First-principles data

Measurements on unstrained Mn2FeGa (tetragonal Heusler (D0_22-type), I4/mmm) find a saturation moment per atom of 0.1775 μB (5 K, magnetometry).
Task: estimate the HSE12 result for Mn2FeGa [F-43m] (-3% biaxial strain in the (001) plane).
Answer: magnetic moment 2.91 μB per atom

Q: What does N12 give for CuNiO$_{2}$ [Pmmm]?
A: The magnetic moment is 0.00 μB per atom.

Q: What does MS-PBEl give for FeRuRhGe [F$\bar{4}$3m]?
A: The magnetic moment is 1.11 μB per atom.

Q: What does HSE06 give for Ca$_{2}$NiPd [Fm$\bar{3}$m] (on the lattice of Ca2PtPd) (remark: doubtful)?
A: The magnetic moment is 0.08 μB per atom.